Simulation summary

compound & space group & case & experimental value & theory & remark & result \\
\hline
MoDy$_{2}$O$_{5}$ & P2/m, No. 10 & - & - & DFT-r2SCAN & - & energy of formation -3.27 eV per atom \\
Fe$_{2}$ThB$_{2}$ & I4/mmm, No. 139 & spin-unpolarized & - & DFT-r2SCAN & - & energy of formation -0.25 eV per atom \\
NbV3Cr4Al4 & P-3m1 & - & - & DFT-PBEsol & - & bulk modulus 149 GPa \\
NbAlPtO$_{6}$ & C2/m, No. 12 & - & - & the learned potential PET-MAD, at its own relaxed structure and not DFT's & - & volume in a learned potential, at its own relaxed structure 12.31 Å³ per atom; formation energy in a learned potential, at its own relaxed structures -2.086 eV per atom; energy above rivals in a learned potential, at its own relaxed structures 169 meV per atom \\
AlSc$_{4}$FeCu$_{2}$O$_{10}$ & P-6m2, No. 187 & - & - & r2SCAN+U & - & net moment 0.00 μB per atom \\
Ni$_{4}$TiP$_{2}$ & P4$_{2}$/mnm, No. 136 & - & - & DFT-r2SCAN & - & energy of formation -0.72 eV per atom \\
Mo$_{2}$Ti$_{3}$C$_{3}$N$_{2}$ & P6$_{3}$/mmc, No. 194 & - & - & the RPA on the volume (on r2SCAN's orbitals) & - & volume by the RPA 9.88 Å³ per atom \\
RbPO$_{3}$ (rubidium metaphosphate) & P2$_{1}$2$_{1}$2$_{1}$, No. 19 & - & - & DFT-r2SCAN & - & shear modulus 16 GPa; Young's modulus 40 GPa \\
Cd$_{2}$Sb$_{2}$O$_{7}$ (cadmium pyroantimonate) & P3$_{1}$21, No. 152 & - & - & DFT-r2SCAN & - & density 7.04 g/cm³; energy above competing phases 13 meV/atom; cohesive energy 3.96 eV/atom \\
Ga$_{2}$YLaO$_{6}$ & Fddd, No. 70 & - & - & DFT-r2SCAN & - & calculated band gap 3.78 eV \\
Au$_{5}$RbFr$_{4}$ & I4/m, No. 87 & - & - & DFT-r2SCAN & - & energy of formation -0.26 eV per atom \\
Pt$_{2}$VSb$_{3}$ & R-3, No. 148 & - & - & r2SCAN+rVV10 & - & calculated band gap 0.00 eV \\
FeLiSeS & Pna2$_{1}$, No. 33 & - & - & r2SCAN+rVV10 & - & volume 21.2 Å³ per atom \\
Au$_{4}$Mn & I4/m, No. 87 & - & density 16.7 g/cm³ (ordered tetragonal) & DFT-r2SCAN & - & density 16.42 g/cm³; energy above competing phases -11 meV/atom; cohesive energy 3.58 eV/atom; states at Fermi level 0.29 per eV per atom \\
ZrHfNi$_{2}$S$_{6}$ & P3m1, No. 156 & - & - & r2SCAN+rVV10 & - & energy of formation -1.20 eV per atom \\
SnZrBaO$_{5}$ & Cm, No. 8 & - & - & DFT-r2SCAN & - & calculated least direct gap 1.47 eV \\
MoInO$_{3}$ & R-3, No. 148 & - & - & r2SCAN+U & - & energy of formation -1.91 eV per atom \\
HfRhAg$_{3}$O$_{5}$ & P-31m, No. 162 & - & - & DFT-r2SCAN & - & energy of formation -1.43 eV per atom \\
InCmO$_{3}$ & R3c, No. 161 & - & - & DFT-r2SCAN & - & volume 14.1 Å³ per atom \\
AuPd$_{2}$Fe & P4/mmm, No. 123 & - & - & DFT-r2SCAN & - & shear modulus 47 GPa; Young's modulus 128 GPa \\
Y$_{2}$Sr$_{3}$Si$_{3}$ & C2/c, No. 15 & - & - & DFT-r2SCAN & the magnetic order is undecided & largest atomic moment 0.03 μB; magnetisation 0.00 T; size of the spin polarisation at Fermi level 4 % \\
TiInO$_{3}$ & P-31m, No. 162 & - & - & r2SCAN+U & - & net moment 0.00 μB per atom \\
LiIn$_{4}$GeBi$_{3}$ & P-43m, No. 215 & - & - & r2SCAN+rVV10 & - & volume 31.9 Å³ per atom \\
FeLa$_{2}$S$_{4}$ & Fd-3m, No. 227 & - & - & r2SCAN+rVV10 & - & net moment 0.00 μB per atom \\
Al$_{3}$Mn & Pm-3m, No. 221 & - & Al3Mn (phase not stated): formation enthalpy -15.3 kcal/mol, or -0.166 eV/atom (298 K) & DFT-r2SCAN & - & energy of formation -0.19 eV per atom \\
Hg$_{2}$Li$_{2}$Te$_{3}$ & R-3m, No. 166 & - & - & optB86b-vdW & - & density 6.39 g/cm³; energy above competing phases 39 meV/atom; states at Fermi level 0.00 per eV per atom \\
IrAuO$_{4}$ & P-1, No. 2 & - & - & DFT-r2SCAN & - & net moment 0.00 μB per atom \\
Fe$_{2}$MnP$_{3}$ & Pnma, No. 62 & - & - & DFT-r2SCAN & - & bulk modulus 153 GPa \\
LiFe2F6 & P42nm & - & - & r2SCAN+U & - & net moment 0.00 μB per atom \\
rock salt lanthanum antimonide & Fm-3m, No. 225 & - & formation enthalpy -261.1 kJ/mol (300 K, direct-reaction isoperibol calorimetry) & the RPA on formation and cohesion (on r2SCAN's orbitals) & - & formation energy by the RPA -1.40 eV per atom \\
LaFe4Al8 & P1 & - & - & DFT-r2SCAN & - & bulk modulus 105 GPa \\
(110) BeCN$_{2}$ surface & Cc, No. 9 & - & - & DFT-r2SCAN & may be polar & surface energy 1.32 J/m² \\